DFT results

SnMgSiO5 [No. 62] by r2SCAN+rVV10 -> formation energy -2.58 eV per atom
SnCs2I4 [No. 64] by r2SCAN+rVV10 -> bulk modulus 14 GPa
SnGa2Fe [No. 123] by r2SCAN meta-GGA -> volume 18.2 Å³ per atom
titanium dioxide (TiO2) [No. 5] by HSE06 hybrid DFT -> calculated band gap 4.40 eV [experiment: TiO2 (phase not stated): band gap 3.0 eV (298 K)]
RuBi2O5 [No. 71] by r2SCAN+rVV10 -> net magnetic moment 0.00 μB per atom
Zr3MgN4 [No. 139] by r2SCAN meta-GGA -> bulk modulus 240 GPa
AgScMoO5 [Pnma] by r2SCAN meta-GGA -> formation energy -2.25 eV per atom
FeZnBi2Te5 [No. 2] by r2SCAN+rVV10 -> formation energy -0.21 eV per atom
CrCo2Ge [No. 194] by r2SCAN meta-GGA -> shear modulus 82 GPa, Young's modulus 208 GPa
GaCuCs4Te4 [No. 2] by r2SCAN+rVV10 -> calculated band gap 1.02 eV
SrSiF6·2H2O [No. 12] by G0W0 with the Bethe-Salpeter equation (from r2SCAN) (remark: estimated for the indirect exciton, with the direct one at 9.08 eV) -> calculated optical gap by G0W0 and the Bethe-Salpeter equation 8.97 eV
manganese monogermanide (MnGe) [No. 194], nonmagnetic calculation by r2SCAN meta-GGA -> volume 13.2 Å³ per atom
Sr3Co2O5(OH)2·2H2O [C2] by r2SCAN+U+rVV10 -> formation energy -1.75 eV per atom
Pt2Te3 [No. 164] by r2SCAN+rVV10 -> volume 28.3 Å³ per atom [experiment: Pt2Te3 (R-3m): volume 23.54 Å³/atom (diffraction)]
VAgNO5 [No. 2] by r2SCAN+U+rVV10 -> density 4.34 g/cm³, energy above competing phases 51 meV/atom
WCuO3 [No. 167] by r2SCAN meta-GGA -> volume 10.7 Å³ per atom
YAu3S3 [C2/c] by r2SCAN+rVV10 -> net magnetic moment 0.00 μB per atom
CrAl2La2SrO9 [No. 139] by HSE06 hybrid DFT -> Young's modulus in HSE06 320 GPa, shear modulus in HSE06 129 GPa, bulk modulus 204 GPa
RuNiCl6 [No. 146] by r2SCANh -> band gap by r2SCANh 1.10 eV, excess of the least direct gap over the band gap by r2SCANh 0.11 eV
Zn4CdO5 [No. 156] by r2SCAN meta-GGA -> formation energy -1.54 eV per atom
GaNb5Sb2 [No. 140] by r2SCAN meta-GGA -> net magnetic moment 0.00 μB per atom
W3C2 [No. 38] by r2SCAN meta-GGA -> formation energy -0.08 eV per atom
AlGaInMnO6 [No. 156] by r2SCAN meta-GGA -> net magnetic moment 0.00 μB per atom
Pm3TlN [Pm-3m] by r2SCAN+rVV10 -> formation energy -1.06 eV per atom
Nb2Sr2O5 [No. 63] by PET-MAD, harmonic, on a structure that the potential relaxed and DFT didn't -> lowest optical phonon at Γ (negative if imaginary) by a learned potential 17 cm⁻¹, highest phonon at Γ without the LO shift by a learned potential 646 cm⁻¹, lowest phonon among the waves that double the cell (negative if imaginary) by a learned potential -78 cm⁻¹, most imaginary phonon (negative, or 0 if there is none) by a learned potential -78 cm⁻¹, top of the phonon spectrum by a learned potential 739 cm⁻¹
Si3O4 [No. 3] by r2SCAN meta-GGA -> net magnetic moment 0.00 μB per atom
yttrium orthovanadate (YVO4) [No. 125] by r2SCAN meta-GGA -> formation energy -3.22 eV per atom
phosphorus pentoxide (P2O5) [No. 31] by HSE06 hybrid DFT -> calculated band gap 7.31 eV [experiment: P2O5 (amorphous): optical gap 8.6 eV (UV absorption edge)]
GaWSi [No. 5] by r2SCAN meta-GGA -> density 10.94 g/cm³, energy above competing phases 60 meV/atom, cohesive energy 5.29 eV/atom, states at Fermi level 0.42 per eV per atom
WScMgNaO6 [No. 4] by r2SCAN, Reuss's bound at 300 K -> Reuss bulk modulus at 300 K by r2SCAN 136.9 GPa
Hg2Cs2TeS2 [No. 38] by HSE06 hybrid DFT -> calculated least direct gap 2.97 eV, calculated band gap with spin-orbit coupling 2.77 eV
MoSnAu2S6 [No. 6] by r2SCAN+rVV10 -> formation energy -0.39 eV per atom